First-principles data

| formula | space group | method | remark | volume [Å³ per atom] | experimental value |
|---|---|---|---|---|---|
| Mn2CuCoSe4 | P-42m, no. 111 | rSCAN | doubtful | 22.9 | - |
| Zr3NbPd2 | P4/mmm, no. 123 | PBEsol | - | 18.5 | - |
| Ta2Pt3S2Se8 | C2/m | r²SCAN+D3(BJ) | - | 21.4 | - |
| Cu2Pd4AuSn | Amm2, no. 38 | PET-MAD-S 1.6 (machine-learned potential) | - | 15.1 | - |
| AgBGeO4 | I-4, no. 82 | PBEsol | - | 11.8 | - |
| Rb2SrSe2O8 | R-3m | MACE-MPA-0 (machine-learned potential) | - | 17.3 | - |
| ZrPd3 | I4/mmm, no. 139 | EAM (force field) | - | 17.1 | ZrPd3 (P63/mmc): volume = 15.74 Å³/atom (diffraction) |
| Mg4MnPd5 | P4/mmm | r2SCAN | not the ground state | 15.6 | - |